{"compound": "CaIrSn", "space_group": "Pnma, No. 62", "method": "linear response in r²SCAN", "EPC constant λ": 0.40}
{"compound": "HfAu3", "space_group": "Pmmn, No. 59", "method": "the Boltzmann equation for a metal (on r²SCAN's electron-phonon coupling, with PBEsol's spin-orbit correction)", "electron mean free path λ at room temperature (r2SCAN, with any SOC correction) [nm]": 6.6, "r2SCAN electron-phonon resistivity at room temperature, SOC-corrected where applicable [μΩ cm]": 24.69, "r2SCAN resistivity of a square wire of width 8 nm at room temperature, including any spin-orbit correction [μΩ cm]": 28.4, "Drude momentum relaxation time of electrons at room temperature in r2SCAN, with any spin-orbit coupling correction included [fs]": 9.6, "resistivity anisotropy ρ_max/ρ_min": 2.22, "smallest principal value of the phonon-limited resistivity tensor at room temperature [μΩ cm]": 17.77}
{"compound": "sodium tantalate", "space_group": "C2/m, No. 12", "method": "r²SCAN+U", "heat of formation [eV/atom]": -2.9, "lab value": "NaTaO3 (orthorhombic perovskite, Pnma): formation enthalpy -1378 kJ/mol (powder, 298 K, oxide melt solution calorimetry with thermochemical cycle)"}
{"compound": "Ti3Mo3B4 (1 2 2)", "space_group": "Amm2, No. 38", "method": "r2SCAN", "surface formation energy [J/m²]": 3.0}
{"compound": "YZrSb (0 0 1)", "space_group": "I4/mmm, No. 139", "method": "r2SCAN", "electron work function [eV]": 2.4}
{"compound": "TmCuO2", "space_group": "R-3m, No. 166", "method": "r²SCAN, from the elastic constants", "polycrystalline longitudinal sound velocity [km s⁻¹]": 5.05, "v_t (polycrystal) [km s⁻¹]": 2.32, "Debye temperature θ_D calculated from elastic constants [K]": 306}
{"compound": "Zr5O2N (3 1 0)", "space_group": "C2/c, No. 15", "method": "r2SCAN", "electron work function [eV]": 2.9}
{"compound": "Er3Cu4Ge4 (1 1 4)", "space_group": "Immm, No. 71", "method": "r2SCAN", "surface formation energy [J/m²]": 1.4}
{"compound": "spinel tin nitride", "space_group": "Fd-3m, No. 227", "method": "HSE06 with spin-orbit coupling", "E_g,dir − E_g (HSE06+SOC) [eV]": 0.00, "HSE06 energy gap without minus with spin-orbit interaction [eV]": 0.00}
{"compound": "Cu6ZnFe2Sn3S12", "space_group": "I-4", "method": "r2SCAN", "remark": "without scattering by spins", "a-axis lattice thermal conductivity at room temperature (r2SCAN, phonon BTE) [W m-1 K-1]": 8.14, "phonon thermal conductivity along b at room temperature from r²SCAN Boltzmann transport calculations [W m-1 K-1]": 8.14, "κ_L,c(300 K) from DFT (r2SCAN) + phonon BTE [W m-1 K-1]": 7.08, "direction-averaged phonon thermal conductivity of the isotopically pure crystal at room temperature from the Boltzmann transport equation with r2SCAN [W m-1 K-1]": 7.86, "max. principal κ_L (300 K, BTE, r2SCAN) [W m-1 K-1]": 8.14}
{"compound": "YHf4N5", "space_group": "I4/m, No. 87", "method": "r2SCAN", "volume per atom [Å³/atom]": 12}
{"compound": "barium hexagallate", "space_group": "P63/mmc, No. 194", "method": "the Bethe-Salpeter equation (on r²SCAN's bands)", "lowest singlet exciton binding energy from the Bethe–Salpeter equation [eV]": 0.227, "energy difference ΔE between the first non-dark singlet state and the lowest singlet state [meV]": 63}
{"compound": "La4SiO2", "space_group": "R-3m, No. 166", "method": "r2SCAN", "remark": "the magnetic order is undecided", "maximum local moment m_max [Bohr magnetons]": 0.10, "saturation magnetic polarisation J_s [T]": 0.07, "unsigned degree of spin polarisation at E_F [%]": 2}
{"compound": "Ti2Sn", "space_group": "P63/mmc", "system": "(10-12) surface", "method": "r²SCAN+rVV10", "electron work function [eV]": 4.1}
{"compound": "Y6BeSe5 (0 1 0)", "space_group": "C2/m, No. 12", "method": "r2SCAN", "electron work function [eV]": 2.7}
{"compound": "β′-molybdenum trioxide", "space_group": "P21/c, No. 14", "method": "HSE06 with spin-orbit coupling where it matters, at 300 K", "electron density-of-states effective mass (HSE06) [m_0]": 1.21}